DFT results

According to DFT-PBEsol, Heusler Ni2MnSn ((111) biaxial strain, ε∥ = +1.6%, ε⊥ = 0) has a calculated energy gap of 0.0 eV. At the GW (G0W0 from PBEsol) level, ScAlN2 (No. 156) (uniaxial strain ε = -1.2% along [11-20]) shows a calculated energy gap of 4.3 eV. Measurements on unstrained Mo2N (phase not stated) find a band gap of 0 eV (a metal, no gap). At the rev-vdW-DF2 level, beta-Mo2N (uniaxial strain ε = -0.75% along [100]) shows a calculated energy gap of 0.0 eV. According to DFT (LDA), Si5C4Ge (No. 160) has a calculated energy gap of 0.0 eV. According to DFT-PBE, TaNbSe2Te2 (No. 187) has a calculated energy gap of 0.0 eV. According to r²SCAN+rVV10, Ti4Al2CN (P-3m1) (-0.5% biaxial strain in the (0001) plane) has a calculated energy gap of 0.0 eV. According to HSE03, Ag2AuCl3 (No. 164) (in the Ag2AuBr3 lattice) has a calculated energy gap of 1.3 eV. When CaTe (Fm-3m) is measured, the optical gap is 4.1 eV. At the GW (G0W0 from PBE) level, rock-salt CaTe shows a calculated energy gap of 2.7 eV. At the DFT-PBE level, Sb3N5 (No. 63) (uniaxial strain ε = +2.4% along [001]) (remark: doubtful: the gap is so narrow that the bands may be crossed or inverted) shows a calculated energy gap of 0.1 eV. According to PBEsol+SOC, La2Ni2I (No. 187) (biaxial ε∥ = -0.75%, (11-20) plane) has a calculated energy gap of 0.0 eV. According to WC, HfWN2 (No. 156) has a calculated energy gap of 0.0 eV. At the DFT-r2SCAN level, YSc3InN5 (No. 44) shows a calculated energy gap of 1.0 eV. At the HSE06@PBE level, Cs6OCl4 (No. 167) (biaxial ε∥ = +2%, (0001) plane) shows a calculated energy gap of 3.3 eV. At the DFT (LDA) level, Ge2SbGaTe5 (No. 156) (biaxial ε∥ = +0.5%, (0001) plane) shows a calculated energy gap of 0.0 eV. At the AM05 level, HfSnO4 (No. 88) shows a calculated energy gap of 3.1 eV. At the DFT-PBEsol level, AgSn (No. 194) shows a calculated energy gap of 0.0 eV. According to HSE06@PBE, ZnSiO3 (No. 155) (+3.6% axial strain along [0001] at fixed cross-section) has a calculated energy gap of 4.6 eV. At the DFT-PBEsol level, Hg2Al3InSe8 (C2) shows a calculated energy gap of 1.2 eV. At the optB88-vdW level, TiV2 (No. 227) (uniaxial strain ε = -0.75% along [111]) shows a calculated energy gap of 0.0 eV. According to SCAN, SrPbHf2O6 (No. 225) (in the SrCaHf2O6 lattice) has a calculated energy gap of 3.5 eV. At the DFT-PBE level, Ti2SeS (No. 44) ((100) biaxial strain, ε∥ = +1.5%, ε⊥ = 0) shows a calculated energy gap of 0.0 eV. In experiments on unstrained Mn3Ir (L12 (AuCu3 type), Pm-3m), the band gap is 0 eV (metallic, no gap). According to DFT-r2SCAN, Mn3Ir (P63/mmc) (+4.5% uniaxial strain along [1-100]) has a calculated energy gap of 0.0 eV. According to HSE06@PBE, Al3P2As (No. 156) (+1% axial strain along [0001] at fixed cross-section) has a calculated energy gap of 2.3 eV. According to DFT-PBE, VSnSe4 (P3m1) has a calculated energy gap of 0.0 eV.